First-principles data

formula & space group & method & atomic volume [Å^3/atom] & observed \\
\hline
barium sulfide BaS$_{3}$ & P-42$_{1}$m & r2SCAN & 25.2 & BaS3 (P21212): volume 24.16 Å³/atom (diffraction) \\